Simulation summary

We ran DFT (PBEsol) on ZnCdSeTe in P3m1 and found that its incompressibility is 51 GPa. We ran DFT (PBE) on L12 MgAg3 in Pm-3m and found that its incompressibility is 78 GPa. We ran PET-OMat-S (machine-learned potential) on Nb<sub>3</sub>TiN<sub>4</sub> in P-6m2 and found that its incompressibility is 298 GPa. We ran SevenNet-l3i5 (machine-learned potential) on Cu2O in Fm-3m (remark: doubtful: the cell is unstable against strain in DFT) and found that its incompressibility is 204 GPa. As measured, Cu2O (cuprite, simple cubic, Pn-3m) has a bulk modulus of 112 GPa (quoted earlier experiment).